Computed values

RPBE run on InTe (indium(II) telluride), 2D sheet finished: valence band maximum below the vacuum level = 5.33 eV
GGA-PBEsol run on HfTi2NiSi4 (Pm), at 20 GPa (remark: doubtful) finished: longest Ti–X distance (X = first-shell neighbor) = 2.763 Å
DFT-LDA run on MnNiGa₂ (No. 225) finished: formation energy = -0.21 eV per atom
WC run on GeO₂ (germanium oxide) (No. 194) finished: volume = 21.6 Å3/atom [expt.: GeO2 (P42/mnm): volume 9.20 Å³/atom (diffraction)]
GGA-PBE run on YAgO₂ (No. 187), initial space group P-6m2 finished: formation energy = -1.95 eV per atom
GGA-PBEsol run on CdBiSbTe₄, 2D sheet (remark: doubtful) finished: CBM effective mass = 0.09 m₀
r2SCAN+SOC run on ThTc₂Si₂ (No. 139) finished: volume = 17.8 Å3/atom
GGA-PBEsol run on In4AlGaPAs5 (Cm) finished: volume = 25.8 Å3/atom
r²SCAN run on Ti₂SiGeO₈ (No. 44), -3% equibiaxial strain in (001) finished: volume = 9.1 Å3/atom
PET-MAD-S 1.6 (machine-learned potential) run on Al₃As₂Sb (No. 10) finished: formation energy = -0.13 eV per atom
PET-OMat-S (machine-learned potential) run on HfSi₅C₄Ge₂ (No. 25) finished: arithmetic mean of the Voigt and Reuss shear moduli = 41.67 GPa, polycrystalline Young's modulus (Hill) = 113.0 GPa
GGA-PBEsol run on NiPbS2 (P-3m1) finished: volumetric mass density = 7.537 g/cm3, nearest-neighbor distance averaged over all atoms = 2.501 Å, a-axis length = 3.461 Å, lattice parameter c = 7.010 Å, mean bond length between the Pb site and its 8 nearest neighbours = 3.182 Å